First-principles data

| Formula | Symmetry | Case | measured | Method | Average volume per atom [Å^3/atom] |
|---|---|---|---|---|---|
| ordered Mg$_{0.375}$Cd$_{0.625}$S$_{0.875}$Se$_{0.125}$ | No. 156 | - | - | DFT-PBEsol | 24.2 |
| CuFePt2F12 | P-1 | -0.75% uniaxial strain along [100] | - | DFT-PBEsol | 12.7 |
| Ta4Nb4SiCN4 | C222 | -3% biaxial strain in the (001) plane | - | PET-MAD-S 1.6 (machine-learned potential) | 12.7 |
| Ge$_{2}$Si$_{4}$W$_{3}$ | No. 139 | under biaxial strain of +2.25% in the (001) plane | - | DFT-PBEsol | 14.4 |
| ordered Ba$_{0.5}$Sr$_{0.5}$ZrO$_{3}$ | No. 65 | - | - | DFT-r2SCAN | 14.5 |
| monoclinic HfO$_{2}$ | No. 14 | - | volume = 11.53 Å³/atom (diffraction) | DFT-PBE | 11.8 |
| Ti2TaVSi4 | Pmmm | -0.75% uniaxial strain along [010] | - | DFT-r2SCAN | 14.3 |
| ordered Sc$_{0.6}$In$_{0.2}$Al$_{0.2}$N | No. 8 | - | - | DFT-r2SCAN | 11.1 |
| ordered Mg$_{0.5}$Zn$_{0.5}$GeO$_{3}$ | No. 146 | ε_[11-20] = -2.4%, uniaxial | - | DFT-PBEsol | 9.8 |
| MoRu$_{2}$ | No. 227 | - | - | DFT-r2SCAN | 14.7 |
| N$_{3}$Sc$_{2}$Y | No. 71 | under 2 GPa | - | DFT-r2SCAN | 12.4 |
| TaVN2 | P-6m2 | - | - | DFT (LDA) | 9.3 |
| C49 Si$_{2}$Ti | No. 63 | under biaxial strain of -0.75% in the (001) plane | unstrained Si2Ti (Fddd): volume = 14.14 Å³/atom (diffraction) | PET-OMat-S (machine-learned potential) | 14.2 |
| Cr3GaB4 | Pmmm | +2.4% biaxial strain in the (001) plane | - | DFT-PBEsol | 8.9 |
| ScAlN2 | P4/mmm | - | - | DFT-PBE | 10.2 |
| ordered In$_{0.5}$Ga$_{0.5}$S | No. 187 | - | - | DFT (LDA) | 22.9 |
| ordered Ba$_{0.5}$Ca$_{0.5}$F$_{2}$ | No. 166 | - | - | PBE+D3(BJ) | 16.9 |
| MnFePt | Cm | - | - | DFT-PBE | 13.3 |
| BiO$_{4}$V | No. 65 | - | BiO4V (Pbcn): volume = 13.46 Å³/atom (diffraction) | DFT-PBE | 13.1 |
| Li$_{4}$NbO$_{4}$ | No. 87 | - | - | DFT-PBE | 10.9 |
| Co$_{3}$Pd | No. 44 | - | - | DFT-PBEsol | 11.6 |
| CrHf$_{2}$N$_{3}$ | No. 164 | under biaxial strain of +1.5% in the (0001) plane | - | DFT-PBE | 10.9 |
| ordered GaSb$_{0.25}$As$_{0.75}$ | No. 215 | - | - | DFT-PBE | 25.3 |
| CuS$_{2}$Sb | No. 166 | - | CuS2Sb (Pnma): volume = 20.69 Å³/atom (diffraction) | PET-OMAD-S (machine-learned potential) | 18.0 |